Computed values

PBE+U run on Li2V3BiO8 (C2/c) finished: magnetic moment per atom = 0.00 μ_B/atom
PBE+D3(BJ) run on TiMo2ReS8 (Imm2, #44) finished: formation energy from the elements = -1.01 eV atom⁻¹
DFT (r2SCAN) run on NbZr3O8 (I4/mmm, #139) finished: G_VRH = 111.2 GPa, E_Hill = 292.3 GPa, elastic constant C11 = 537.0 GPa, elastic constant C12 = 128.8 GPa, elastic constant C13 = 124.1 GPa, elastic constant C33 = 539.7 GPa
DFT (PBE) run on VWN2 (P4/mmm, #123) finished: volume = 9.7 Å^3/atom
DFT (PBE) run on AuCuCd2Pb2 (F222), +1.5% uniaxial strain along [001] finished: density of electronic states g(E) within roughly 0.2 eV on either side of the Fermi level = 0.351 states/eV per atom, strain energy E_s = 0.467 meV per atom
DFT (PBEsol) run on ZrTi2N3 (I4/mmm, #139) finished: formation energy from the elements = -1.86 eV atom⁻¹
DFT (PBE) run on silica (SiO2) (I-42d, #122) (remark: without LO-TO splitting) finished: highest Γ-point phonon frequency = 1087 cm-1; vs observed: SiO2 (P42/mnm): highest zone-centre phonon 966.2 cm⁻¹ (Raman)
PET-OMat-S (machine-learned potential) run on PdNi5Sn2 (Pmm2, #25) finished: G_VRH = 51.05 GPa, E_Hill = 138.4 GPa, ν_H = 0.356, isotropic aggregate V_P = 4.832 km/s, transverse sound velocity v_t of the polycrystalline aggregate = 2.287 km/s, Θ_D (elastic) = 321.3 K
GW (G0W0@PBE) run on marcasite-type ruthenium diphosphide finished: theoretical minimum direct band gap = 1.511 eV
r2SCAN+D3(BJ) run on lithium sulfide (Li2S) (P63/mmc, #194) finished: volume = 13.6 Å^3/atom; vs observed: Li2S (Fm-3m): volume 15.62 Å³/atom (diffraction)
optB88-vdW run on ordered AsSbS0.5Te2.5, 2D sheet finished: theoretical bandgap = 0.29 eV
DFT (PBEsol) run on Mg2Cd4SeTe5 (Pmm2, #25) finished: transverse sound velocity v_t of the polycrystalline aggregate = 1.612 km/s, Θ_D (elastic) = 168.5 K
DFT (PBE) run on W2C (Pbcn) finished: volume = 12.6 Å^3/atom
r2SCAN+D3(BJ)-ATM run on Ca3Cu2O4Cl2 (I4/mmm, #139), [001] axis strained uniaxially by +1.2% finished: density of electronic states g(E) within roughly 0.4 eV on either side of the Fermi level = 0.137 states/eV per atom
PET-MAD-S 1.6 (machine-learned potential) run on Li2HfWS6 (R3) (remark: without LO-TO splitting) finished: highest Γ-point phonon frequency = 460 cm-1
PET-OMat-S+D3(BJ) (machine-learned potential) run on indium oxybromide (InOBr) (Pmmn, #59), [010] axis strained uniaxially by +3% finished: lowest optical phonon frequency at Γ (imaginary shown as negative) = 51.04 cm-1